Simulation summary

Calculations on a neutral yttrium vacancy (VY) in tetragonal YCoGa5 (space group P4/mmm, #123) (28 atoms per supercell) with DFT-PBE yield a N(E) within ~0.4 eV of EF of 0.379 states/eV per atom. With r²SCAN+D3(BJ)-ATM, we obtain for tetragonal LaSiGeTaO8 (space group I-4m2, #119) an average volume per atom of 12 Å3/atom. Calculations on the (100) tetragonal SnSiO4 surface (space group P-421m, #113) (d_slab = 6.8 Å) with DFT-PBE yield an ionisation energy of 7.7 eV. Calculations on the (11-20) trigonal In3PAsSb surface (space group P3m1, #156) (d_slab = 6.6 Å) with PBE+D3 yield an E_vac − E_CBM of 4.2 eV. When CuSe2 (Pnnm) is measured, a = 5.025, b = 6.194, c = 3.745 Å (diffraction, on the paper's own axes). Calculations on marcasite-type copper diselenide with DFT-PBEsol yield an a of 4.976 Å, a length of lattice vector b of 6.117 Å, a c-axis length of 3.731 Å, a calculated density of 6.477 g/cc, a mean NN distance of 2.417 Å and a separation of the closest pair of atoms of 2.362 Å. Calculations on the (001) Pt2Mo-type VNi2 surface (d_slab = 7.5 Å) with DFT-r2SCAN yield a N(E) within ~0.2 eV of EF of 1.361 states/eV per atom. Calculations on the (11-20) rhombohedral In2PAs surface (space group R3m, #160) (d_slab = 6.3 Å) with DFT (LDA) yield a calculated electronic band gap of 0.5 eV. With vdW-DF2, we obtain for the (100) orthorhombic TiNiSi2 surface (space group Pmn21, #31) (d_slab = 7.6 Å) (remark: doubtful: it includes the strain energy of another functional's geometry) a γ_surf of 1.0 J/m².